Te (P4/mmm, tetragonal) by DFT (PBEsol) → DOS near EF (about ±0.4 eV) 0.572 states/eV per atom
ordered GaTe₀.₅Se₀.₅ (P4/mmm, tetragonal) by DFT (r2SCAN) → density 6.242 g/cm³, ⟨dNN⟩ 3.022 Å, unit cell dimension a 3.493 Å, c lattice constant 7.544 Å, average Ga-site bond length (13 nearest neighbors) 3.235 Å
ordered In₀.₇₅Ga₀.₂₅N (Pm, monoclinic), +1.5% biaxial strain in the (001) plane by DFT (LDA) (remark: doubtful: so small a gap may close between the k-points) → calculated bandgap 0.1 eV
FeZnO₂ (P4/mmm, tetragonal) by DFT (PBEsol) → density 6.451 g/cm³, ⟨dNN⟩ 1.990 Å, unit cell dimension a 3.746 Å, c lattice constant 2.811 Å, average Zn-site bond length (8 nearest neighbors) 2.342 Å
Ga3Al4P4As3 (Cm), on the lattice of In3Al4P4As3 by DFT (PBE) → conduction-band effective mass 0.06 m0
ordered Sn₀.₂₅Si₀.₂₅Ge₀.₅ (P3m1, trigonal), +3.6% uniaxial strain along [1-100] by GFN1-xTB (tight binding) → volume 26 Å3/atom
Eu₂OSe (R3̄m, rhombohedral) by DFT (PBE) → E_f -2.3 eV atom⁻¹
InB₄N₃As₂ (Cm, monoclinic) by PET-OMAD-S+D3(BJ) (machine-learned potential) → E_f -0.1 eV atom⁻¹
Ga₂Pt₃La (P6/mmm, hexagonal) by r2SCAN+rVV10 → volume 18 Å3/atom
PSe₂F (Amm2, orthorhombic) by PET-MAD-S 1.6 (machine-learned potential) (remark: without LO-TO splitting) → highest-frequency Γ mode without LO–TO splitting 825 cm^-1
ordered Si₀.₅Ge₀.₅ (R3m, rhombohedral), +1% biaxial strain in the (0001) plane, other dimensions held by DFT (PBE) → lowest optical phonon frequency at Γ (imaginary shown as negative) 89.77 cm^-1
ZnTe by DFT (r2SCAN) → volume 29 Å3/atom; vs lab value: volume 28.22 Å³/atom (diffraction)
Zn₅HgSe₆ (Pm, monoclinic) by mBJ → conduction-band effective mass 0.18 m0
SnIn₂AgAu₄ (Pmm2, orthorhombic) by DFT (r2SCAN) → DOS near EF (about ±0.2 eV) 0.319 states/eV per atom
CuAu-ordered GaP₀.₅As₀.₅ by DFT (PBE) (remark: doubtful) → mean high-frequency relative permittivity 12.67, polarization-averaged long-wavelength refractive index 3.559
cubic ReO₃, +1.5% biaxial strain in the (110) plane, other dimensions held by PET-OMat-S (machine-learned potential) (remark: without LO-TO splitting) → highest-frequency Γ mode without LO–TO splitting 643 cm^-1
Nb₈C₃N₅ (Pmmm, orthorhombic), +1.5% biaxial strain in the (001) plane, other dimensions held by DFT (PBE) → calculated bandgap 0.0 eV
Ti₂ZrBa₃O₉ (P4/mmm, tetragonal), +3% biaxial strain in the (100) plane, other dimensions held by DFT (PBEsol) (remark: doubtful) → direction-averaged hole mass mh (harmonic mean) 1.347 m0, strain energy per atom 28.10 meV atom⁻¹
CuCr₃N (P4̄m2, tetragonal), on the lattice of Cr3AgN by DFT (LDA) → net spin moment 0.0 μB per atom
Li₃Ge (Fm3̄m, cubic), on the lattice of Li3Pb by DFT (PBEsol) → K0 14 GPa
spinel In₂MnO₄ by DFT (PBEsol) → volume 13 Å3/atom
AlGaCu₂O₄ (C2/m, monoclinic) by DFT (PBE) → shortest Ga–neighbor distance in the first coordination shell 1.999 Å, first-shell Ga bond distance (max.) 2.017 Å
Sn₂HfBa₃O₉ (P4/mmm, tetragonal) by MACE-MPA-0 (machine-learned potential) → K0 141 GPa
ZrHfAl₄C₅ (R3m, rhombohedral), +2% biaxial strain in the (0001) plane by DFT (r2SCAN) → unit cell dimension a 3.394 Å, c lattice constant 40.57 Å, density 5.386 g/cm³, ⟨dNN⟩ 2.100 Å, shortest Zr–neighbor distance in the first coordination shell 2.386 Å, first-shell Zr bond distance (max.) 2.398 Å